r²SCAN+SOC predicts that Nb6Pt3CuNi2 (space group No. 12) (at 5 GPa) has a V/N of 15 Å3/atom.

PET-MAD-S 1.6 (machine-learned potential) predicts that Ca4SnP (space group No. 123) has a wavenumber of the lowest-lying optical phonon at the Brillouin zone centre (negative if imaginary) of 83.61 cm-1.

HSE06+D3 predicts that AlS (aluminum monosulfide) (space group No. 42) has a wavenumber of the lowest-lying optical phonon at the Brillouin zone centre (negative if imaginary) of 85.75 cm-1.

DFT (PBEsol) gives TiCuZnGa (space group No. 47) a wavenumber of the lowest-lying optical phonon at the Brillouin zone centre (negative if imaginary) of 131.1 cm-1, an electron-phonon interaction constant lambda of 0.331 and an electron mean free path λ (300 K) of 5.765 nm.

SevenNet-l3i5 (machine-learned potential) predicts that V4CoAg (space group No. 123) has a formation energy of 0.1 eV/atom.

HSE12+SOC gives In5B2AsSb6 (space group R3m) a theoretical band gap E_g of 0.0 eV.

DFT (r2SCAN) predicts that SrN3F (space group No. 11) has a static k value of 7.

rVV10 gives NbOCl2Br (space group No. 12) a V/N of 24 Å3/atom.

PBE0 gives HfZrO4 (HZO) (space group No. 65) (+1.5% biaxial strain in the (100) plane) a theoretical band gap E_g of 6.0 eV.

vdW-DF3-opt1 gives Ag2LiRhH6 (space group Fm-3m) a theoretical band gap E_g of 2.1 eV.

DFT (PBEsol) predicts that CuSi (space group No. 71) (at 5 GPa) (remark: without LO-TO splitting) has a highest phonon wavenumber at q = 0 (without LO–TO splitting) of 451 cm-1.

DFT (PBEsol) predicts that half-Heusler MgPtSb (space group No. 216) has a wavenumber of the lowest-lying optical phonon at the Brillouin zone centre (negative if imaginary) of 137.3 cm-1.

hybrid DFT (HSE06) predicts that Rb3YBr6 (space group No. 148) has a formation energy of -2.1 eV/atom.

LAK predicts that HfZr3Ge4 (space group No. 8) (remark: doubtful: it includes the strain energy of another functional's geometry) has a ΔH_mix relative to ZrGe (Cmcm) and HfGe (Cmcm) of 1.049 meV/atom.

DFT (r2SCAN) gives SrPd2As2 (space group No. 139) (on the lattice of SrCo2As2) a density of states within about 0.2 eV of the Fermi energy of 0.717 states/eV per atom.

r²SCAN+D3(BJ) gives In2SMoO8 (space group No. 65) an electron effective mass of 0.95 m₀.

DFT-LDA predicts that Rb2TiCl6 (rubidium hexachlorotitanate) (space group No. 164) has a V/N of 24 Å3/atom. In experiments on Rb2TiCl6 (Fm-3m), the volume is 27.13 Å³/atom (diffraction).

hybrid DFT (HSE06) predicts that Ti2TaW5 (space group No. 12) has a theoretical band gap E_g of 0.0 eV.

GAM predicts that MgHg7SSe7 (space group No. 156) has a formation energy of -0.1 eV/atom.

hybrid DFT (HSE06) predicts that HfV2Rh9 (space group P-3m1) (+0.8% biaxial strain in the (0001) plane) has a theoretical band gap E_g of 0.0 eV.

rVV10 gives HP1-silicon disulfide (space group No. 14) (at 2 GPa) a theoretical lowest direct bandgap of 2.775 eV.

DFT-LDA gives Ti2S2SeTe (space group No. 156) (on the lattice of Zr2S2SeTe) a theoretical band gap E_g of 0.0 eV.

DFT (r2SCAN) gives PbCd2Te3 (space group No. 9) an electron effective mass of 0.39 m₀.

TPSSh predicts that ScAgS2 (space group No. 156) has a theoretical lowest direct bandgap of 2.766 eV.

PET-OMAD-S (machine-learned potential) gives Cu3In (space group No. 221) a v_L (polycrystal) of 4.258 km s⁻¹, a v_t (polycrystal) of 2.054 km s⁻¹ and a Debye temperature (elastic) of 287.8 K.

PET-OMat-S (machine-learned potential) gives hexagonal MnCoGe (+0.8% biaxial strain in the (10-10) plane) a V/N of 12 Å3/atom.

DFT (PBEsol) predicts that LaRh2Si2N (space group No. 139) has a C33 of 348.8 GPa, a C44 of 69.94 GPa, a Poisson's ratio ν_H in the Hill approximation of 0.308, a v_L (polycrystal) of 6.219 km s⁻¹, a v_t (polycrystal) of 3.273 km s⁻¹ and a Debye temperature (elastic) of 436.0 K.

PET-MAD-S 1.6 (machine-learned potential) gives VMo3Cu4Al4 (space group No. 107) a V/N of 14 Å3/atom.

DFT (PBEsol) gives LaY2NC2 (space group No. 164) (-2% biaxial strain in the (0001) plane) a density of states within about 0.2 eV of the Fermi energy of 1.098 states/eV per atom, a strain energy of 10.06 meV/atom and an average in-plane stress (tensile positive) of -4.973 GPa.

TM gives MoGaSb (space group I4mm) a formation energy of -0.2 eV/atom.

DFT (PBEsol) predicts that Pt5Cu (space group No. 189) has a density of states within about 0.2 eV of the Fermi energy of 1.585 states/eV per atom, a modulus of rigidity (Hill average) of 66.69 GPa, a VRH Young's modulus of 184.4 GPa, a C11 of 388.8 GPa, a C12 of 226.3 GPa and a C13 of 190.4 GPa.

DFT (r2SCAN) gives HfTiZnIn (space group No. 99) (-1.2% biaxial strain in the (001) plane) (remark: without LO-TO splitting) a highest phonon wavenumber at q = 0 (without LO–TO splitting) of 229 cm-1.